CaMg₂Fe₂O₅ [Cm] by PBE+U -> largest spin moment on one atom 3.710 μB
CuF₂ [Pbca] by optB88-vdW -> largest spin moment on one atom 0.613 μB [experiment: CuF2 (P21/c): ordered moment = 0.75 μB (for Cu, at 1.9 K, by neutron diffraction, on a powder)]
V₄AuO₁₀ [C2/m] by r2SCAN -> largest spin moment on one atom 0.770 μB
ilmenite TiFeO₃ [R3̄] by HSEsol -> largest spin moment on one atom 3.669 μB [experiment: ordered moment = 4 μB (ilmenite, for Fe)]
Na₆Fe₅Ag₂O₁₀ [P1] by r2SCAN -> largest spin moment on one atom 3.640 μB
KMnS₂ [C2/c], ε_[100] = +1.6%, uniaxial by HSEsol -> largest spin moment on one atom 2.084 μB
MnPS₃ [C2/m], ε_[100] = -3%, uniaxial by LDA -> largest spin moment on one atom 3.966 μB [experiment: unstrained MnPS3 (C2/m): ordered moment = 4.43 μB (for Mn, by neutron diffraction)]
Cs₂Cr₄O₉ [P4₂/m] by r2SCAN -> largest spin moment on one atom 2.020 μB